According to DFT (r2SCAN), cubic ScCaRaPO₆ (space group F4̄3m, no. 216) (remark: doubtful) has a hole mass (harmonic mean over directions) of 1.605 m_e.

According to DFT (PBEsol), tetragonal K₂MgSiSe₄ (space group I4̄2m, no. 121) has a lowest optical phonon at the zone centre (negative if imaginary) of 41.45 cm⁻¹.

At the PBE0 level, trigonal ZnHg₃S₂Te₂ (space group P3m1, no. 156) (fixed Cd₃ZnS₂Te₂ cell) (remark: doubtful: the run may have ended in a false, metastable or unconverged electronic or spin state) shows a theoretical smallest direct gap of 0.562 eV.

According to hybrid DFT (HSE06), orthorhombic CdZnTi₄ (space group Pmmn, no. 59) has a density of states within about 0.4 eV of the Fermi level of 0.453 states/eV per atom.

According to DFT (r2SCAN), monoclinic TaNa₃F₈ (space group C2/c, no. 15) (under biaxial strain of -1% in the (100) plane) has a longest distance from F to its first shell of neighbours of 2.518 Å and a strain normal to the (100) plane of 0.761 %.

According to DFT (LDA), hexagonal MoSe₂ (space group P6̄m2, no. 187) (0.5 GPa) has a hole mass (harmonic mean over directions) of 1.204 m_e. Measurements on MoSe2 (P63/mmc) find a hole mass of 0.6 m_e (monolayer, 80 K, micro-ARPES).

At the HISS level, orthorhombic CoNb (space group Pnma, no. 62) shows a volume of 13.6 Å³ per atom.

According to DFT (LDA), monoclinic Sc₄S₃Te₃ (space group Cm, no. 8) (remark: doubtful: it includes the strain energy of another functional's geometry) has an energy of formation of -1.61 eV per atom.